DFT results

Compound & Symmetry & System & observed & Method & Remark & Result \\
\hline
Ba-Cu-Sn compound BaCuSn & P6$_3$/mmc & neutral interstitial Sn, cell size N$_{atoms}$ = 24 & - & WC & doubtful: a label or description may not fit the structure that was computed & average DOS within approximately ±0.4 eV of the Fermi level 0.563 states/eV per atom \\
ZnTa2O6 & P42/mnm & - & - & MACE-MPA-0+D3(BJ) (machine-learned potential) & - & Hill shear modulus 84.27 GPa; Hill Young's modulus E$_H$ 220.3 GPa; C$_{11}$ 238.3 GPa; C$_{12}$ 156.2 GPa; C$_{13}$ 141.7 GPa; C$_{33}$ 388.6 GPa \\
lithium nickel silicide (LiNi$_2$Si) & Fm$\bar{3}$m & (110) facet, 3.9 Å thick & - & HSE06 & - & calculated energy gap 0.00 eV \\
V-Ru-Co compound V$_6$RuCo & Pm$\bar{3}$ & Ir-on-Co substitution, 1 of 4 replaced & - & r2SCAN+rVV10 & - & average DOS within approximately ±0.4 eV of the Fermi level 0.797 states/eV per atom \\
potassium chromite (KCrO$_2$) & C2/m & - & - & LAK & - & calculated largest eigenvalue gap in the neighborhood of the Fermi level 3.004 eV; calculated HOMO-LUMO energy gap ΔE$_{HL}$ 3.004 eV \\
cubic Hf3N4 & I-43d & Br substituting for N, 1 in 16 & undoped Hf3N4 (I-43d): band gap = 1.8 eV (at an unstated temperature, by x-ray absorption and emission) & vdW-DF-cx & - & calculated largest eigenvalue gap in the neighborhood of the Fermi level 1.537 eV; calculated HOMO-LUMO energy gap ΔE$_{HL}$ 0.000 eV \\
In$_2$GaP$_2$Sb(010) & Imm2 & 18.8 Å thick & - & r2SCAN & - & calculated E$_g$ (direct) 0.951 eV \\
Zn$_6$TeS$_5$ & P31m & - & - & r2SCAN & - & formation energy from the elements -0.88 eV atom⁻¹ \\
Mo$_2$Re$_2$S$_5$Se$_3$ & Pm & - & - & rVV10 & - & V/N 19.4 A^3/atom \\
Ir-Ni compound Ir$_2$Ni & Immm & - & - & optB88-vdW & - & calculated energy gap 0.00 eV \\
Ti-Nb-V-Ir compound TiNbVIr & - & (110) surface slab, ca. 13 Å thick, outermost iridium exchanged for platinum & - & PBEsol & - & mean NN distance 2.602 Å; vertical height h between the lowest and highest atoms 11.00 Å; distance from a substituted site to the nearest host atom in the film 2.635 Å \\
manganese(II) nitride (Mn$_3$N$_2$) & I4/mmm & - & - & PBEsol+DMFT & - & largest paramagnetic-state d-shell local moment at long times 2.869 Bohr magnetons; largest unscreened (instantaneous) d-shell local moment 3.233 Bohr magnetons \\